crystal; space group; system; functional; remark; result; experimental value
elpasolite cesium silver antimony chloride; -; -; PBEsol; -; average volume per atom 29.6 Å³/atom; volume 30.32 Å³/atom (213 K, diffraction)
ordered In0.5Ga0.5Te; -; two-dimensional crystal; PBEsol; -; electron affinity (EA) 4.00 eV; -
Pt3Gd(111) slab; Pm-3m; t_film = 7.1 Å; PBE; -; "average DOS within approximately ±0.2 eV of the Fermi level 0.897 states/eV per atom; near-E_F spin polarization 1.44 %; max. atomic spin moment m_s 6.951 μ_B"; -
HgZn3S3Se; P3m1; Au substituting for Hg, 1 in 4; PBE; -; "a 3.927 angstrom; unit cell dimension c 13.27 angstrom; ⟨d_NN⟩ (dopant site, 4-fold coordination) 2.551 angstrom; relative change in volume per atom -1.352 %"; -
MoTiS3Se; P3m1; Nb_{Ti} center, site fraction 1/4; MACE-MPA-0 (machine-learned potential); doubtful: it includes the strain energy of another functional's geometry; ΔE_sub 0.32 eV; -
ordered Hf0.5Ti0.5GeSi; C2; -; MACE-MPA-0 (machine-learned potential); -; ΔE_f -0.42 eV per atom; -
BiSbSTe2; -; As_{Te} center (next to 3 Sb) in a sheet, 7.14% As-doped; PBEsol; -; "geometric thickness (center to center of the outermost atoms) 6.990 angstrom; ⟨d_NN⟩ (dopant site, 3-fold coordination) 2.714 angstrom; relative change in area per atom -1.130 %"; -
germanium telluride (GeTe); -; Ga_{Ge} center in a sheet, 12.5% Ga-doped; PBE; doubtful; work function 4.10 eV; -
columbite-type tin dioxide(100) slab; -; t_film = 4.8 Å; PW91; -; computed minimum direct band gap 1.249 eV; SnO2 (Pbcn): band gap 3.79 eV (film, (100) face, optical transmittance)
MoGeSi; Cmcm; -; PBE; -; average volume per atom 14.5 Å³/atom; -
2H-SnS2; P-3m1; Sb substituting for Sn, under -1.6% of biaxial strain in the (0001) plane, 1 in 18; PBE+rVV10L; doubtful: it includes the strain energy of another functional's geometry; ΔE_sub 1.11 eV; -
NaCl-type strontium telluride; -; -; PW91; doubtful: it includes the strain energy of another functional's geometry; ΔE_f -1.77 eV per atom; -
ordered PbS0.5Se0.5; P3m1; -; PET-MAD-S 1.6 (machine-learned potential); -; lowest Γ-point phonon frequency excluding acoustic modes (imaginary reported as negative) 28.40 1/cm; -
MoTiS2Se2; P3m1; -; GFN1-xTB (tight binding); doubtful: it relaxed to a cell whose proportions differ from the given one's by over 8%; average DOS within approximately ±0.4 eV of the Fermi level 0.516 states/eV per atom; -
MoHf3N2; Amm2; -; SevenNet-0 (machine-learned potential); -; average volume per atom 14.7 Å³/atom; -
Ni2B; I4/mcm; Zn substituting for Ni, 1 in 16; PBE; -; average DOS within approximately ±0.4 eV of the Fermi level 0.564 states/eV per atom; -